{"formula": "tetragonal ordered In0.5Sc0.5BN2", "sg": "I-42m", "case": "on the lattice of InGaB2N4", "xc": "HSE06 hybrid DFT", "calculated E_g^dir [eV]": 3.514, "single-crystal elastic constant C11 [GPa]": 360.5, "single-crystal elastic constant C12 [GPa]": 206.2, "single-crystal elastic constant C13 [GPa]": 244.0, "single-crystal elastic constant C33 [GPa]": 515.0, "single-crystal elastic constant C44 [GPa]": -14.19}
{"formula": "hexagonal xenon", "sg": "P63/mmc", "case": "-3.6% biaxial strain in the (0001) plane, other dimensions held", "xc": "HISS", "calculated E_g^dir [eV]": 7.836, "expt.": "unstrained Xe (solid, Fm-3m): band gap = 9.3 eV (55 K)"}
{"formula": "tetragonal MgAg2HfSe4", "sg": "I-4", "xc": "PBEsol+SOC", "calculated E_g^dir [eV]": 2.036}
{"formula": "monoclinic YIn2AlN4", "sg": "C2/m", "xc": "rev-vdW-DF2", "calculated E_g^dir [eV]": 1.349}
{"formula": "monoclinic C2N4O4S3", "sg": "C2/c", "case": "at 3 GPa", "xc": "rVV10", "calculated E_g^dir [eV]": 1.392}
{"formula": "Ba2BiTaO6", "sg": "C2/m", "case": "+0.75% uniaxial strain along [001]", "xc": "GLLB-SC", "calculated E_g^dir [eV]": 4.299, "expt.": "Ba2BiTaO6 (R-3): band gap = 3.2 eV (film, 40 nm, optical absorption)"}
{"formula": "monoclinic C3H9ClSi", "sg": "P21/m", "xc": "M08-SO", "calculated E_g^dir [eV]": 9.115}
{"formula": "monoclinic ordered Cd0.125Hg0.125Zn0.75Te", "sg": "Cm", "case": "-1.5% uniaxial strain along [010]", "xc": "HSE06 hybrid DFT", "calculated E_g^dir [eV]": 1.474}
{"formula": "monoclinic C18H16Se2", "sg": "P21/c", "xc": "HSE06+D3(BJ)", "calculated E_g^dir [eV]": 3.329}
{"formula": "C7H9NO2Se", "sg": "P1", "xc": "HISS", "calculated E_g^dir [eV]": 5.544}
{"formula": "WMo3S6Se2", "sg": "Imm2", "case": "+1.8% shear strain between [001] and [100]", "xc": "HSE06 hybrid DFT", "calculated E_g^dir [eV]": 1.488}
{"formula": "cubic copper(I) phosphide", "sg": "Pm-3m", "xc": "PBEsol+D3(BJ)", "calculated E_g^dir [eV]": 0.300}
{"formula": "CsY2TlTe4", "sg": "P-6m2", "case": "+2.4% biaxial strain in the (0001) plane, other dimensions held", "xc": "r2SCAN meta-GGA", "calculated E_g^dir [eV]": 2.289}
{"formula": "tetragonal MgLi2GeS4", "sg": "I-42m", "xc": "HSE06 hybrid DFT", "calculated E_g^dir [eV]": 3.868}
{"formula": "orthorhombic selenium", "sg": "C2221", "case": "+1% uniaxial strain along [100]", "xc": "GW (G₀W₀@PBE)", "calculated E_g^dir [eV]": 1.973, "expt.": "unstrained Se (P3221): smallest direct gap = 1.95 eV (at an unstated temperature)"}
{"formula": "tetragonal CsMg2Cd2As3", "sg": "P-4m2", "xc": "DD-RSH-CAM", "calculated E_g^dir [eV]": 1.443}
{"formula": "tetragonal Ag3TlGa2Te6", "sg": "I-4", "xc": "HSE06 hybrid DFT", "calculated E_g^dir [eV]": 0.706}
{"formula": "orthorhombic Ca2C3", "sg": "Pnnm", "xc": "DD-PBE0", "calculated E_g^dir [eV]": 2.884}
{"formula": "orthorhombic ordered In0.5Al0.5Sb0.5As0.5", "sg": "Pmm2", "xc": "r2SCAN meta-GGA", "calculated E_g^dir [eV]": 0.741}
{"formula": "hexagonal lanthana", "xc": "r2SCAN+SOC", "calculated E_g^dir [eV]": 4.335, "expt.": "La2O3 (C-form, Ia-3): optical gap = 5.6 eV (film, onset of strong absorption, UV absorption edge)"}
{"formula": "PdP2", "sg": "Pa-3", "xc": "HSE06 hybrid DFT", "calculated E_g^dir [eV]": 1.074}
{"formula": "K2NiF4-type calcium orthogermanate", "xc": "B1WC", "calculated E_g^dir [eV]": 5.355}
{"formula": "rhombohedral ordered Cd0.8Hg0.2Se0.4Te0.6", "sg": "R3m", "case": "+3.6% uniaxial strain along [11-20]", "xc": "HSE06 hybrid DFT", "calculated E_g^dir [eV]": 0.642, "total energy per atom referenced to zero strain [meV atom⁻¹]": 5.378, "uniaxial stress σ (positive in tension) [GPa]": 1.522}
{"formula": "orthorhombic ordered Ga0.5In0.5P0.5As0.5", "sg": "Pmm2", "case": "at 0.5 GPa", "xc": "HSE06 hybrid DFT", "calculated E_g^dir [eV]": 1.172}